Calculated properties

GFN1-xTB (tight binding) run on rhombohedral BN, (0001) biaxial strain, ε = +2% finished: atomic volume = 9.6 A^3/atom [experiment: unstrained BN (F-43m): volume 5.91 Å³/atom (diffraction)]
r2SCAN+rVV10 run on In2CoNiSb2 [R3m, #160], (10-10) biaxial strain, ε = -1% finished: atomic volume = 19.2 A^3/atom
r2SCAN run on Hf2ZrTi3N6 [C2/m, #12] finished: atomic volume = 10.7 A^3/atom
HSE06 run on TiGaSi [Cmcm, #63], (001) biaxial strain, ε = +2.4% finished: atomic volume = 15.4 A^3/atom
PET-OMat-S (machine-learned potential) run on InAl2NP2 [Imm2, #44], (001) biaxial strain, ε = +1.5% finished: atomic volume = 18.9 A^3/atom
LAK run on LaIrSiO [P4/nmm, #129] finished: atomic volume = 16.9 A^3/atom
r2SCAN run on Cd3HgSe4 [P-43m] finished: atomic volume = 29.1 A^3/atom
r2SCAN run on Ti2Au3 [P4/nmm, #129] finished: atomic volume = 16.9 A^3/atom